Simulation summary

Crystal & Symmetry & Case & lab value & Theory & Remark & Result \\
\hline
ZrPdIn & P6_3/mmc, #194 & - & - & r2SCAN & - & volume 19.0 Å³/atom \\
YNbSn & P4/nmm, #129 & - & - & LAK & - & density of states within about 0.2 eV of the Fermi level 0.972 states/eV per atom \\
RbCsI2Se6 & Pm, #6 & - & - & HSE06 & doubtful & hole mass (harmonic mean over directions) 1.160 m_e \\
SnGe5 & Imm2, #44 & +4.5% biaxial strain in the (010) plane, other dimensions held & - & LDA & - & density of states within about 0.2 eV of the Fermi level 0.057 states/eV per atom; energy relative to the unstrained cell 43.66 meV/atom; mean in-plane stress, positive in tension 5.878 GPa \\
YSeF & P-6m2 & - & - & PET-MAD-S 1.6 (machine-learned potential) & - & lowest optical phonon at the zone centre (negative if imaginary) 135.1 cm⁻¹; mean lattice thermal conductivity at 300 K 7.501 W/(m K); lattice thermal conductivity across the c axis at 300 K 7.282 W/(m K); lattice thermal conductivity along the c axis at 300 K 7.940 W/(m K); mean lattice thermal conductivity at 300 K with a single isotope of each element 7.715 W/(m K) \\
magnesium selenide & P4_2/mnm, #136 & +1.6% biaxial strain in the (100) plane, other dimensions held & unstrained MgSe (zinc blende, F-43m): band gap 4.05 eV (300 K) & GW (G0W0 from HSE06) & - & calculated band gap 4.41 eV \\
BaZrAs2O8 & C2/m, #12 & - & - & HSE06 & - & calculated band gap 5.74 eV \\
CaLaCoGa & F-43m & - & - & LDA & not the ground state & net magnetic moment 0.00 μB/atom \\
Al4Te3S & Cm, #8 & - & - & r2SCAN+D3(BJ)-ATM & doubtful & mean electron effective mass 0.38 m_e \\
Mg4SSeTe2 & Amm2, #38 & - & - & PET-OMat-S (machine-learned potential) & without LO-TO splitting & highest zone-center phonon frequency 292 cm-1 \\
ScInSe2 & P6_3/mmc, #194 & - & - & SCAN & doubtful: it includes the strain energy of another functional's geometry & formation energy -1.33 eV/atom \\
K3InBr4 & I4/mmm, #139 & +3.6% biaxial strain in the (001) plane & - & PBEsol & - & energy relative to the unstrained cell 10.44 meV/atom; mean in-plane stress, positive in tension 1.192 GPa \\
Sr4Zn & Pm-3m, #221 & on the lattice of Sr4Ag & - & r2SCAN & without LO-TO splitting & highest zone-center phonon frequency 150 cm-1 \\
NaAlHfPbO6 & R3, #146 & - & - & MACE-MPA-0+D3(BJ) (machine-learned potential) & - & volume 12.0 Å³/atom \\
Zn3SeTe2 & P3m1 & - & - & vdW-DF-cx & - & calculated band gap 0.65 eV \\
NaAgAl2S4 & I-4, #82 & +2% biaxial strain in the (001) plane & - & LDA & - & calculated band gap 2.05 eV \\
Cs3TaSe2Po2 & Fmm2, #42 & - & - & HISS & - & calculated band gap 2.57 eV \\
PtSeS & P2/m, #10 & - & - & HSE06+D3(BJ) & doubtful: it includes the strain energy of another functional's geometry & energy of mixing from PtS2 and PtSe2 in the R-3m structure 5.298 meV/atom \\
CdI2-type hafnium diselenide & - & -1.6% uniaxial strain along [1-100] & - & PET-MAD-S 1.6+D3(BJ) (machine-learned potential) & - & volume 24.8 Å³/atom \\
RbIn4I5 & I4/m, #87 & +0.75% biaxial strain in the (001) plane & - & PET-OMAD-S (machine-learned potential) & without LO-TO splitting & highest zone-center phonon frequency 115 cm-1 \\
GaAl4P5 & I-4 & - & - & r2SCAN & - & formation energy -0.70 eV/atom \\
Cu2CdI4 & P-42m, #111 & - & - & r2SCAN & - & hole mass (harmonic mean over directions) 0.702 m_e \\
MgTiRhGa & F-43m, #216 & - & - & PET-OMAD-S (machine-learned potential) & - & formation energy -0.50 eV/atom \\
Ta3ZrC4 & Pmmm, #47 & - & - & PBEsol & without LO-TO splitting & highest zone-center phonon frequency 675 cm-1 \\
Cd2ZnSe3 & Imm2, #44 & - & Cd2ZnSe3 (alloy, P63mc): band gap 1.99 eV (295 K, photoluminescence) & r2SCAN+D4 & - & calculated smallest direct gap 1.188 eV \\
Yb2AgRu3Si4 & C222 & - & - & PBEsol & - & formation energy -0.69 eV/atom \\
HfPtSi & P6_3mc, #186 & - & - & HSE06 & - & calculated band gap 0.00 eV \\
SrCaSn2O6 & Amm2, #38 & - & - & mBJ & - & mean electron effective mass 0.43 m_e \\
Cd4Cu & I4/mmm, #139 & on the lattice of Au4Cu & - & PET-OMat-S (machine-learned potential) & without LO-TO splitting & highest zone-center phonon frequency 209 cm-1 \\
AgZnPO4 & I-4 & +1.6% biaxial strain in the (001) plane & - & SevenNet-0 (machine-learned potential) & - & energy relative to the unstrained cell 1.295 meV/atom; mean in-plane stress, positive in tension 0.890 GPa \\
Cr2O & P-3m1, #164 & on the lattice of V2O & - & r2SCAN & - & net magnetic moment 1.44 μB/atom \\
Mg6TeS5 & Cm, #8 & - & - & r2SCAN+D3(BJ) & - & lattice constant a 7.311 Å; lattice constant b 12.59 Å; lattice constant c 7.022 Å; density 2.395 g/cm³; mean distance to the nearest neighbour 2.450 Å; β of the conventional cell 111.4 ° \\